First-principles data

With AM05, we obtain for Au2Sn in Fm-3m, No. 225 a DOS near EF (about ±0.2 eV) of 0.363 states/eV per atom and an avg. Fermi velocity vF of 11.93 10⁵ m/s.
Calculations on Nb4Ga3 in I4/mmm, No. 139 with PBEsol+DMFT yield a largest persistent d-electron local moment in the paramagnet of 0.134 Bohr magnetons, a largest equal-time local magnetic moment of any d shell of 1.745 Bohr magnetons and a mass enhancement factor of 1.105.
Calculations on stannite-type Cu2HgGeS4 (+2% strain applied along the [100] axis) with HSE yield a volume per atom of 20.3 A^3/atom. When unstrained Cu2HgGeS4 (I-42m) is measured, the volume is 19.84 Å³/atom (diffraction).
With r²SCAN, we obtain for Cr3B4 in Immm, No. 71 (-0.8% strain applied along the [001] axis) a volume per atom of 7.8 A^3/atom. Experiment gives unstrained Cr3B4 (Immm) a volume of 8.20 Å³/atom (diffraction).
Calculations on Sb2Si3S9 in P63/m, No. 176 with HSE06+D3(BJ) yield a theoretical band gap of 2.86 eV.
Calculations on ZrAuGa in P63/mmc, No. 194 with PET-OMat-S (machine-learned potential) yield a Hill shear modulus of 47.38 GPa, a polycrystalline Young's modulus (Hill) of 125.1 GPa, a single-crystal elastic constant C11 of 218.0 GPa, a single-crystal elastic constant C12 of 83.82 GPa, a single-crystal elastic constant C13 of 93.83 GPa and a single-crystal elastic constant C33 of 115.8 GPa.
Calculations on Ga2SSeTe in Cm, No. 8 with vdW-DF2 yield a heat of formation of -0.52 eV atom⁻¹.
Calculations on AgGaSeSO8 in C2/m, No. 12 (C2/m-ordered, unlike-pair fraction 0%) with r²SCAN yield a ρ_calc of 4.503 g/cm³, a mean NN distance of 1.661 Å, a unit-cell parameter a of 16.30 Å, a lattice parameter b of 5.284 Å, a c-axis lattice parameter of 8.040 Å and a lattice parameter β (conventional cell) of 117.5 deg.